Fe3Si (Fm-3m)
functional: MACE-MPA-0 (machine-learned potential)
remark: without LO-TO splitting
highest phonon wavenumber at q = 0 (without LO–TO splitting): 293 cm^-1

Ta3Zr2CrN6 (P3m1)
functional: PET-OMat-S (machine-learned potential)
remark: without LO-TO splitting
highest phonon wavenumber at q = 0 (without LO–TO splitting): 612 cm^-1

CuAu-ordered GaInP2 (P-4m2), ε_biax = +2.4% in the (001) plane, all other strains zero
functional: DFT (PBEsol)
remark: without LO-TO splitting
highest phonon wavenumber at q = 0 (without LO–TO splitting): 316 cm^-1
experiment: unstrained GaInP2 (alloy, F-43m): highest zone-centre phonon 372 cm⁻¹ (infrared transmission)

Co2Cu (I4/mcm)
functional: MEAM (force field)
remark: without LO-TO splitting
highest phonon wavenumber at q = 0 (without LO–TO splitting): 361 cm^-1

InBP2 (R3m)
functional: PET-OMat-S (machine-learned potential)
remark: without LO-TO splitting
highest phonon wavenumber at q = 0 (without LO–TO splitting): 700 cm^-1

MoCo2 (Fd-3m)
functional: DFT (PBEsol)
remark: without LO-TO splitting
highest phonon wavenumber at q = 0 (without LO–TO splitting): 416 cm^-1

Lu4TiO4Se4 (C2/m)
functional: MACE-MPA-0 (machine-learned potential)
remark: without LO-TO splitting
highest phonon wavenumber at q = 0 (without LO–TO splitting): 544 cm^-1

aluminium niobate (Pbcn)
functional: SevenNet-0 (machine-learned potential)
remark: without LO-TO splitting
highest phonon wavenumber at q = 0 (without LO–TO splitting): 809 cm^-1